DFT (PBEsol) predicts that ordered In0.25Ga0.75P0.5As0.5 in #156 (at 2 GPa) has a V/N of 22.1 Å3/atom. r2SCAN meta-GGA predicts that Ca2MgVO4 in #65 (remark: not the ground state) has a V/N of 11.8 Å3/atom. r2SCAN+rVV10 predicts that Ge2Se in #63 (at 2 GPa) has a V/N of 23.5 Å3/atom. r2SCAN meta-GGA gives SrTiPt2Ga in #119 a V/N of 20.1 Å3/atom. HSE06 hybrid DFT predicts that NiInSn in I4/mmm has a V/N of 19.3 Å3/atom. r2SCAN meta-GGA predicts that CoPdNi4 in #10 has a V/N of 11.4 Å3/atom. r2SCAN meta-GGA predicts that BaCd3Te4 in #65 has a V/N of 32.0 Å3/atom. r2SCAN+rVV10 predicts that C5H3ClN2O2 in #1 (at 4 GPa) has a V/N of 9.5 Å3/atom. Experimentally, C5H3ClN2O2 (P1) at ambient pressure has a volume of 11.50 Å³/atom (100 K, diffraction). r2SCAN meta-GGA predicts that Ta2NbWO6 in R3 has a V/N of 11.3 Å3/atom. DFT (PBEsol) gives Zn4TaPN6 in #8 a V/N of 11.4 Å3/atom. HSE06 hybrid DFT predicts that ZrPtCoZn in I-4m2 has a V/N of 15.7 Å3/atom. BLYP predicts that TiMo5 in #123 has a V/N of 16.5 Å3/atom.